RPBE gives ordered W0.25Mo0.75N (P-3m1) a DOS within ~0.2 eV of EF of 0.430 states/eV per atom.
DFT-PBE gives ReRh (P4/mmm) (+2% [110] uniaxial strain, lateral dimensions fixed) a DOS within ~0.2 eV of EF of 1.002 states/eV per atom, a mean Fermi velocity ⟨vF⟩ of 4.806 10⁵ m/s, an E(ε) − E(0) of 8.761 meV atom⁻¹ and a stress along the uniaxial loading direction (positive for tension) of 9.504 GPa.
DFT-PBE gives bcc Co a DOS within ~0.2 eV of EF of 1.476 states/eV per atom, a mean Fermi velocity ⟨vF⟩ of 3.276 10⁵ m/s, a spin polarisation in the vicinity of the Fermi level of -79.67 % and a maximum spin magnetic moment on a single atom of 1.812 μB. In the lab, Co (Im-3m) shows an ordered moment of 1.7 μB (film, for Co).
DFT-PBE gives NbVO4 (I-4m2) a DOS within ~0.2 eV of EF of 0.506 states/eV per atom, a spin polarisation in the vicinity of the Fermi level of 88.95 % and a maximum spin magnetic moment on a single atom of 1.677 μB.